Calculated properties

cesium dihydrogen phosphate in P2_1/m, uniaxial strain ∥ [001]: -1.5% by PBEsol → lowest optical-branch frequency at the BZ center (negative for an imaginary mode) -417.5 cm⁻¹, one-third of the trace of the high-frequency dielectric tensor 2.461, long-wavelength index of refraction (isotropic average) 1.569 [expt.: unstrained CsH2PO4 (P21/m): refractive index 1.524 (at 589 nm, greatest principal value, optical microscopy)]
rhombohedral BiAlO3 in R3c by PET-OMat-S (machine-learned potential) (remark: without LO-TO splitting) → highest-frequency Γ mode without LO–TO splitting 697 cm⁻¹
β-NaFeO2-type lithium thioindate, +1.5% shear, axes [100] and [010] by PBE → E(ε) − E(0) 0.280 meV/atom, σ_shear 0.257 GPa
AgCu4NiSn2 in Amm2, +1% biaxial strain in the (100) plane by PBEsol → lattice parameter a 4.308 Å, unit-cell parameter b 5.572 Å, lattice parameter c 9.644 Å, ρ_calc 9.442 g/cm^3, nearest-neighbor distance averaged over all atoms 2.628 Å, shortest Ni–neighbor distance in the first coordination shell 2.640 Å
Hf3Nb2C5 in I4/mmm by PET-MAD-S 1.6 (machine-learned potential) → V/N 12 Å3/atom
CsI in Fm-3m, +3% biaxial strain in the (001) plane by PET-MAD-S 1.6 (machine-learned potential) (remark: without LO-TO splitting) → highest-frequency Γ mode without LO–TO splitting 65 cm⁻¹ [expt.: unstrained CsI (Pm-3m): highest zone-centre phonon 63.71 cm⁻¹ (measured phonon dispersion)]
CdMg4O5 in I-4m2, under biaxial strain of -0.8% in the (001) plane by PBEsol → calculated VBM–CBM gap 1.8 eV
platinum diantimonide in P-3m1 by optB86b-vdW (remark: doubtful: it includes the strain energy of another functional's geometry) → formation enthalpy -0.3 eV atom⁻¹ [expt.: PtSb2 (Pa-3): formation enthalpy -159.6 kJ/mol (powder, high-temperature direct synthesis calorimetry)]
ZrTiVN3 in P-3m1, ordered, space group P-3m1, 33% unlike pairs by PET-OMAD-S (machine-learned potential) → V/N 10 Å3/atom
NbMo in P2/m by PBE+D2 → V/N 17 Å3/atom
TeSe3 in P4/mmm, [001] axis strained by +1.6%, remaining dimensions unchanged by PBEsol (remark: without LO-TO splitting) → highest-frequency Γ mode without LO–TO splitting 166 cm⁻¹
zinc blende boron antimonide by LDA (remark: without LO-TO splitting) → highest-frequency Γ mode without LO–TO splitting 606 cm⁻¹
K6MnO4 in P6_3mc, ferromagnetic by r²SCAN → formation enthalpy -1.4 eV atom⁻¹
MgZnO2 in P4mm, uniaxial strain ∥ [001]: +0.75% by PBEsol → calculated VBM–CBM gap 1.8 eV [expt.: Mg0.5Zn0.5O (alloy): band gap 4.5 eV (film)]
zircon-type scandium phosphate by PBE (remark: doubtful) → electron effective mass 2.61 m₀
GeS, sheet by PBEsol → lattice parameter a 3.736 Å, nearest-neighbor distance averaged over all atoms 2.375 Å, vertical distance between the top and bottom atoms 2.420 Å